Computed values

SnHfS4 (space group Cmmm, No. 65) (-1.5% biaxial strain in the (001) plane) was studied in DFT-PBEsol, where its unit-cell parameter a equals 8.325 angstrom, its lattice parameter b equals 8.461 angstrom, its unit-cell edge length c equals 3.767 angstrom, its crystal density equals 5.325 g cm⁻³, its average nearest-neighbor distance ⟨dNN⟩ equals 2.499 angstrom and its distance from sulfur to the closest atom in its first coordination shell equals 2.491 angstrom. Within DFT-PBE, SnAl2Ga2O8 (space group C2/m, No. 12) is found to have a unit-cell parameter a of 12.01 angstrom, a lattice parameter b of 3.068 angstrom, a unit-cell edge length c of 9.607 angstrom, a crystal density of 4.950 g cm⁻³, an average nearest-neighbor distance ⟨dNN⟩ of 1.889 angstrom and an angle β between the conventional lattice vectors a and c of 123.5 deg. Within PBE+D3(BJ), Bi2Pd (space group I4/mmm) (-1.2% biaxial strain in the (001) plane) is found to have a unit-cell parameter a of 3.334 angstrom, a unit-cell edge length c of 12.88 angstrom, a crystal density of 12.17 g cm⁻³, an average nearest-neighbor distance ⟨dNN⟩ of 2.963 angstrom, a distance from palladium to the closest atom in its first coordination shell of 2.963 angstrom and a distance from Pd to its farthest first-shell neighbor of 2.963 angstrom. Measurements on unstrained Bi2Pd (β, I4/mmm) find a density of 11.87 g/cm³ (X-ray density). Measurements on unstrained Bi2Pd (body-centred tetragonal beta phase, I4/mmm) find a = 3.362, c = 12.983 Å. Within DFT-PBE, Al3In6Co3Ge (space group P6_3/mmc, No. 194) is found to have a unit-cell parameter a of 8.093 angstrom and a unit-cell edge length c of 8.250 angstrom. Within rev-vdW-DF2, Sc2Ge2Te5 (space group P-3m1) (+1% uniaxial strain along [1-100]) is found to have a unit-cell parameter a of 4.199 angstrom, a unit-cell edge length c of 17.01 angstrom, a crystal density of 5.617 g cm⁻³, an average nearest-neighbor distance ⟨dNN⟩ of 2.918 angstrom, a distance from tellurium to the closest atom in its first coordination shell of 2.844 angstrom and a distance from Te to its farthest first-shell neighbor of 3.080 angstrom. Within rev-vdW-DF2, NbWS4 (space group P-6m2, No. 187) (at 1.5 GPa) is found to have a unit-cell parameter a of 3.230 angstrom, a unit-cell edge length c of 12.00 angstrom, a crystal density of 6.207 g cm⁻³, an average nearest-neighbor distance ⟨dNN⟩ of 2.439 angstrom and a Nb-site bond length averaged over the 6 nearest neighbours of 2.454 angstrom. Within DFT (LDA), GaScBa2O4F2 (space group I4/mmm, No. 139) (-1% biaxial strain in the (110) plane) is found to have a unit-cell parameter a of 5.631 angstrom, a unit-cell edge length c of 8.136 angstrom, a crystal density of 6.327 g cm⁻³, an average nearest-neighbor distance ⟨dNN⟩ of 2.139 angstrom and a (110) out-of-plane strain of 0.793 %. Within DFT-PBEsol, pyrite-type IrS2 is found to have a unit-cell parameter a of 5.672 angstrom, a crystal density of 9.331 g cm⁻³ and an average nearest-neighbor distance ⟨dNN⟩ of 2.340 angstrom. When IrS2 (Pnma) is measured, the density is 8.43 g/cm³ (298 K). Within DFT-PBEsol, a 2D form of PtHfS4 is found to have a unit-cell parameter a of 3.575 angstrom, a lattice parameter b of 5.860 angstrom, an average nearest-neighbor distance ⟨dNN⟩ of 2.429 angstrom, a distance between the outermost atomic planes of 2.957 angstrom, a distance from hafnium to the closest atom in its first coordination shell of 2.533 angstrom and a distance from Hf to its farthest first-shell neighbor of 2.539 angstrom. ordered PbSe0.5Te0.5 (space group P4/mmm, No. 123) (at 1.5 GPa) was studied in DFT (r2SCAN), where its unit-cell parameter a equals 4.460 angstrom, its unit-cell edge length c equals 6.308 angstrom, its crystal density equals 8.218 g cm⁻³, its average nearest-neighbor distance ⟨dNN⟩ equals 3.154 angstrom and its Pb-site bond length averaged over the 6 nearest neighbours equals 3.154 angstrom. InSc2 (space group P6_3/mmc, No. 194) (-0.5% biaxial strain in the (11-20) plane) was studied in DFT-PBEsol, where its unit-cell parameter a equals 4.977 angstrom, its unit-cell edge length c equals 6.170 angstrom, its crystal density equals 5.114 g cm⁻³, its average nearest-neighbor distance ⟨dNN⟩ equals 2.945 angstrom, its distance from scandium to the closest atom in its first coordination shell equals 2.875 angstrom and its distance from Sc to its farthest first-shell neighbor equals 3.276 angstrom. Experiment gives unstrained InSc2 (P63/mmc) a = 5.05, c = 6.3 Å (powder). Within PBE+U, W5VK2O18 (space group Cmmm, No. 65) is found to have a unit-cell parameter a of 7.491 angstrom, a lattice parameter b of 12.91 angstrom and a unit-cell edge length c of 7.730 angstrom. Y2ScAlO6 (space group P-6m2) (+0.5% biaxial strain in the (0001) plane) was studied in DFT-PBEsol, where its unit-cell parameter a equals 3.527 angstrom, its unit-cell edge length c equals 11.66 angstrom, its crystal density equals 4.571 g cm⁻³, its average nearest-neighbor distance ⟨dNN⟩ equals 2.009 angstrom, its distance from scandium to the closest atom in its first coordination shell equals 2.036 angstrom and its distance from Sc to its farthest first-shell neighbor equals 2.051 angstrom. Within DFT-PBEsol, Sn2Ag3Ni3 (space group Amm2, No. 38) (-2% biaxial strain in the (001) plane) is found to have a unit-cell parameter a of 4.351 angstrom, a lattice parameter b of 5.508 angstrom, a unit-cell edge length c of 10.13 angstrom, a crystal density of 10.08 g cm⁻³, an average nearest-neighbor distance ⟨dNN⟩ of 2.653 angstrom and a distance from nickel to the closest atom in its first coordination shell of 2.591 angstrom. MnK2F4 (space group I4/mmm, No. 139) was studied in DFT-PBEsol, where its unit-cell parameter a equals 4.158 angstrom, its unit-cell edge length c equals 13.11 angstrom, its crystal density equals 3.064 g cm⁻³, its average nearest-neighbor distance ⟨dNN⟩ equals 2.221 angstrom, its distance from potassium to the closest atom in its first coordination shell equals 2.568 angstrom and its distance from K to its farthest first-shell neighbor equals 2.946 angstrom. In experiments on it, a = 4.19, c = 13.2 Å (K2NiF4 type, tetragonal, X-ray powder diffraction) and the density is 3 g/cm³ (K2NiF4 type, pycnometry). ZnS (space group P3m1) (-3% biaxial strain in the (0001) plane) was studied in DFT-PBEsol, where its unit-cell parameter a equals 3.674 angstrom, its unit-cell edge length c equals 44.23 angstrom, its crystal density equals 4.381 g cm⁻³, its average nearest-neighbor distance ⟨dNN⟩ equals 2.287 angstrom, its distance from zinc to the closest atom in its first coordination shell equals 2.286 angstrom and its distance from Zn to its farthest first-shell neighbor equals 2.309 angstrom. Experimentally, unstrained ZnS (wurtzite 2H, P63mc) has a density of 4.09 g/cm³ (X-ray density). Within DFT (r2SCAN), Rh5B4 (space group P6_3/mmc, No. 194) (at 10 GPa) is found to have a unit-cell parameter a of 3.294 angstrom, a unit-cell edge length c of 19.95 angstrom, a crystal density of 9.877 g cm⁻³, an average nearest-neighbor distance ⟨dNN⟩ of 2.107 angstrom, a distance from rhodium to the closest atom in its first coordination shell of 2.057 angstrom and a distance from Rh to its farthest first-shell neighbor of 2.260 angstrom. When Rh5B4 (P63/mmc) at ambient pressure is measured, a = 3.306, c = 20.394 Å (diffraction). When Rh5B4 (hexagonal, P63/mmc) at ambient pressure is measured, the density is 9.6 g/cm³ (theoretical density from lattice). HfAg2BaTe4 (space group Cmm2, No. 35) (at 4 GPa) was studied in DFT-PBE, where its unit-cell parameter a equals 8.428 angstrom, its lattice parameter b equals 10.22 angstrom, its unit-cell edge length c equals 5.713 angstrom, its crystal density equals 7.029 g cm⁻³, its average nearest-neighbor distance ⟨dNN⟩ equals 2.806 angstrom and its Hf-site bond length averaged over the 4 nearest neighbours equals 2.697 angstrom. Within DFT-PBEsol, HfTi2CN2 (space group I4/mmm, No. 139) is found to have a unit-cell parameter a of 3.103 angstrom, a unit-cell edge length c of 12.91 angstrom, a crystal density of 8.397 g cm⁻³ and an average nearest-neighbor distance ⟨dNN⟩ of 2.107 angstrom. Eu2Au2Pb (space group P4/mbm) was studied in PBE+U, where its unit-cell parameter a equals 8.350 angstrom and its unit-cell edge length c equals 4.064 angstrom. Mn2SrAs2 (space group P-3m1, No. 164) (no spin) was studied in DFT-PBEsol, where its unit-cell parameter a equals 3.816 angstrom, its crystal density equals 6.179 g cm⁻³ and its average nearest-neighbor distance ⟨dNN⟩ equals 2.407 angstrom. Within PBE+U, AlFeK2F7 (space group Imma, No. 74) is found to have a unit-cell parameter a of 7.634 angstrom, a lattice parameter b of 10.46 angstrom and a unit-cell edge length c of 7.997 angstrom. ordered Y3Sc0.5In0.5N4 (space group P2/m, No. 10) was studied in DFT-PBE, where its unit-cell parameter a equals 5.947 angstrom, its lattice parameter b equals 3.424 angstrom, its unit-cell edge length c equals 11.26 angstrom, its crystal density equals 5.918 g cm⁻³, its average nearest-neighbor distance ⟨dNN⟩ equals 2.395 angstrom and its angle β between the conventional lattice vectors a and c equals 99.82 deg. Within DFT-PBEsol, CV2 (space group P-3m1, No. 164) is found to have a unit-cell parameter a of 2.860 angstrom, a unit-cell edge length c of 4.479 angstrom, a crystal density of 5.963 g cm⁻³, an average nearest-neighbor distance ⟨dNN⟩ of 2.004 angstrom, a distance from carbon to the closest atom in its first coordination shell of 2.004 angstrom and a distance from C to its farthest first-shell neighbor of 2.004 angstrom. When CV2 (P-3m1) is measured, a = 2.9, c = 4.587 Å (Mo2C type) and the density is 5.75 g/cm³ (Mo2C type, x-ray).